| formula | space group | system | functional | remark | result | lab value |
|---|---|---|---|---|---|---|
| B4 MgSe | - | +1% (0001) biaxial strain | DFT (PBEsol) | without LO-TO splitting | highest optical phonon frequency at Γ 281 1/cm | - |
| F2Fe2OPb2S2 | I4/mmm | -3% (001) biaxial strain | PET-OMat-S (machine-learned potential) | - | lowest zone-centre optic mode frequency (negative when imaginary) 42.23 1/cm | - |
| BaO7Te2Zn | Ama2 | -2% (001) biaxial strain | r2SCAN+D3(BJ)+SOC | - | average volume per atom 14 Å³ per atom | unstrained BaO7Te2Zn (Ama2): volume = 14.12 Å³/atom (296 K, diffraction) |
| Al6PdY2 | P-3m1 | - | DFT (PBEsol) | - | average volume per atom 19 Å³ per atom | - |
| Au3Mn2Nb3Ti3Zr | Cmm2 | - | PET-OMat-S (machine-learned potential) | - | G_Hill 39.53 GPa; Young's modulus E in the Hill approximation 107.4 GPa; maximum zone-centre phonon frequency ω_max of the modelled cell 242.5 1/cm; alloy formation enthalpy from the P4mm parent compounds MnTiNbAu and ZrTiNbAu 34.20 meV per atom; Poisson's ratio (Hill) 0.358; polycrystalline longitudinal sound velocity 4.274 km/s | - |
| AgCdCuGeS3Se | P1 | - | r2SCAN+rVV10 | - | average volume per atom 22 Å³ per atom | - |
| Nb3Mo2 | I4/mmm | - | DFT (PBEsol) | without LO-TO splitting | highest optical phonon frequency at Γ 241 1/cm | - |
| Sr4SiGeO8 | F222 | - | vdW-DF3-opt2 | - | average volume per atom 16 Å³ per atom | - |
| Cd2Zr | Fddd | - | DFT (PBEsol) | without LO-TO splitting | highest optical phonon frequency at Γ 166 1/cm | - |
| Cl6GeK2Zn | R3 | - | r2SCAN meta-GGA | without LO-TO splitting | highest optical phonon frequency at Γ 347 1/cm | - |
| TiZrSnS6 | Cm | +1.6% biaxial strain in the (001) plane | r2SCAN+D3(BJ) | - | lattice parameter a 13.40 Å; b lattice parameter 3.639 Å; length of lattice vector c 8.583 Å; D_calc 3.710 g/cm^3; mean NN distance 2.478 Å; minimum first-shell coordination distance d_min of Sn 2.541 Å | - |
| LiRu2W | Fm-3m | - | DFT-LDA | - | near-Fermi-level density of states (DOS, window half-width ≈ 0.2 eV) 0.698 states/eV per atom; ⟨vF⟩ 4.169 10⁵ m/s | - |
| InOSc3 | Pm-3m | - | PET-OMat-S (machine-learned potential) | - | G_Hill 58.22 GPa; Young's modulus E in the Hill approximation 145.2 GPa; elastic constant C11 166.1 GPa; elastic constant C12 60.20 GPa; elastic constant C44 62.01 GPa; Poisson's ratio (Hill) 0.247 | - |
| ordered Rb0.5K0.5Br | Fm-3m | - | PET-MAD-S 1.6 (machine-learned potential) | - | lowest zone-centre optic mode frequency (negative when imaginary) 79.72 1/cm | - |
| KNaS2O5 | P21/m | - | DFT (PBEsol) | doubtful | length of lattice vector c 9.017 Å | - |
| F6HPbTl | P1 | - | r2SCAN meta-GGA | doubtful: it includes the strain energy of another functional's geometry | formation energy from the elements -2.0 eV/atom | - |
| K2RbSc3Te6 | Cm | - | PET-MAD-S 1.6+D3(BJ) (machine-learned potential) | - | formation energy from the elements -1.5 eV/atom | - |
| K2MnI5Br | I4mm | - | DFT-LDA | - | near-Fermi-level density of states (DOS, window half-width ≈ 0.2 eV) 0.361 states/eV per atom; spin polarization near the Fermi level 26.95 %; highest spin moment of any atom 3.576 Bohr magnetons | - |
| AgAl3Y4 | Pmmm | - | TPSS | - | formation energy from the elements -0.4 eV/atom | - |
| ordered Sn0.375Ge0.25Si0.375 | P3m1 | - | r2SCAN meta-GGA | - | formation energy from the elements 0.2 eV/atom | - |
| CuMnP2Sr | I-4m2 | - | DFT-LDA | not the ground state | magnetic moment 0.6 μB per atom | - |
| Mg3BN3 | P4/mmm | +0.8% biaxial strain in the (001) plane | r2SCAN meta-GGA | - | relative change in the (001) interplanar spacing -0.278 % | - |
| InLiO2 | I-42d | - | RPA@r2SCAN | - | formation energy from the elements -1.9 eV/atom | - |
| Na2ZnHfSeS3 | Cm | - | MS-B86bl | doubtful: it includes the strain energy of another functional's geometry | formation energy from the elements -1.1 eV/atom | - |